Computed values

Within PBE, half-Heusler TiPtSn (F-43m) is found to have an average volume per atom of 20.1 Å³/atom. In experiments on it, the volume is 19.48 Å³/atom (diffraction).
Within r²SCANh, molybdenum (Mo) (Im-3m) is found to have an average volume per atom of 15.6 Å³/atom. Measurements on it find a volume of 15.59 Å³/atom (diffraction).
Within HSE06, ZnB12O14(OH)10 (P21/c) is found to have an average volume per atom of 9.1 Å³/atom. As measured, it has a volume of 8.94 Å³/atom (296 K, diffraction).
niobium triselenide (NbSe3) (P21/m) was studied in LAK, where its average volume per atom equals 23.7 Å³/atom. In experiments on NbSe3 (P21/m), the volume is 21.39 Å³/atom (diffraction).
Within r²SCAN+D3, Heusler Co2TiSi is found to have an average volume per atom of 11.5 Å³/atom.
Cs2AgInCl6 double perovskite (Fm-3m) was studied in vdW-DF-cx, where its average volume per atom equals 28.3 Å³/atom. When it is measured, the volume is 28.68 Å³/atom (213 K, diffraction).
rock-salt cesium fluoride was studied in r²SCAN, where its average volume per atom equals 27.2 Å³/atom. Experimentally, it has a volume of 27.11 Å³/atom (diffraction).
Within rVV10, rhombohedral Sb (R-3m) is found to have an average volume per atom of 33.0 Å³/atom. Experimentally, it has a volume of 29.96 Å³/atom (4 K, diffraction).
Within optB88-vdW, silver orthoperiodate (Ag5IO6) (R-3c) is found to have an average volume per atom of 14.0 Å³/atom. When it is measured, the volume is 13.63 Å³/atom (diffraction).
Within optB86b-vdW, β-NaFeO2-type lithium thioindate is found to have an average volume per atom of 22.8 Å³/atom. When it is measured, the volume is 22.43 Å³/atom (diffraction).
Within rVV10, cesium tin(IV) iodide double perovskite is found to have an average volume per atom of 44.0 Å³/atom. When it is measured, the volume is 43.67 Å³/atom (293 K, diffraction).
C16 Zr2Ni was studied in vdW-DF2, where its average volume per atom equals 19.6 Å³/atom. In experiments on Zr2Ni (I4/mcm), the volume is 18.47 Å³/atom (diffraction).
zirconium triselenide (ZrSe3) (P21/m) was studied in revTPSS, where its average volume per atom equals 24.6 Å³/atom. In experiments on ZrSe3 (P21/m), the volume is 23.74 Å³/atom (diffraction).
Within B3LYP, rock-salt sodium iodide is found to have an average volume per atom of 35.7 Å³/atom. When it is measured, the volume is 33.90 Å³/atom (diffraction).
Within B3LYP, β-gallium nitride is found to have an average volume per atom of 11.7 Å³/atom. When GaN (P63mc) is measured, the volume is 11.52 Å³/atom (diffraction).
uranium tetraboride (UB4) (P4/mbm) was studied in BEEF-vdW, where its average volume per atom equals 9.9 Å³/atom. In the lab, it shows a volume of 9.97 Å³/atom (diffraction).
Within r²SCAN+D4, L12 YPt3 (Pm-3m) is found to have an average volume per atom of 17.0 Å³/atom. As measured, it has a volume of 16.84 Å³/atom (diffraction).
Within rev-vdW-DF2, manganese bismuth telluride (Bi2MnTe4) (R-3m) is found to have an average volume per atom of 31.6 Å³/atom. Experimentally, it has a volume of 31.69 Å³/atom (diffraction).
Within BEEF-vdW, Ti2GeC MAX phase is found to have an average volume per atom of 13.4 Å³/atom.
Within PET-MAD (a learned potential that was trained on r²SCAN), at its own relaxed structure and not DFT's, Ti5Ge3 (P63/mcm) is found to have an average volume per atom of 16.1 Å³/atom. When it is measured, the volume is 16.06 Å³/atom (diffraction).
Within r²SCANh, spinel tricobalt tetrasulfide is found to have an average volume per atom of 15.4 Å³/atom. Experiment gives Co3S4 (Fd-3m) a volume of 14.91 Å³/atom (diffraction).
epsilon-Cu3Sn (Cmcm) was studied in HSE06+D3, where its average volume per atom equals 13.4 Å³/atom. When it is measured, the volume is 14.27 Å³/atom (293 K, diffraction).
β-ferrous sulfate was studied in MS2, where its average volume per atom equals 11.9 Å³/atom. In experiments on it, the volume is 11.81 Å³/atom (293 K, diffraction).
Within BEEF-vdW, NaBrO3 (P213) is found to have an average volume per atom of 16.2 Å³/atom. In experiments on it, the volume is 15.09 Å³/atom (diffraction).